First-principles data

Compound  Symmetry  Case  Method  Atomic volume [Å3/atom]  lab value
Al1 Na1 O8 W2  P-3m1  -  MACE-MPA-0 (machine-learned potential)  15.3  -
Al2 As1 In3 Sb4  Imm2  -  r2SCAN  31.3  -
Al1 Ta5  C2/m  -  MACE-MPA-0 (machine-learned potential)  17.8  -
W2CoPd2Si4  P3m1  -  LDA  14.6  -
wurtz-kesterite Cu2ZnSiS4  -  uniaxially strained by -0.5% along [100]  r2SCAN  17.9  unstrained Cu2ZnSiS4 (Pmn21): volume = 18.26 Å³/atom (296 K, diffraction)
C6H16Cu2N2O12  P-1  at 1.5 GPa  rev-vdW-DF2  8.5  C6H16Cu2N2O12 (P-1) at ambient pressure: volume = 9.22 Å³/atom (293 K, diffraction)
Cr1 N4 Ta2 Ti1  R3m  -  PET-OMat-S (machine-learned potential)  10.0  -
Ru4 Sc3 V1  R-3m  -  r2SCAN  15.5  -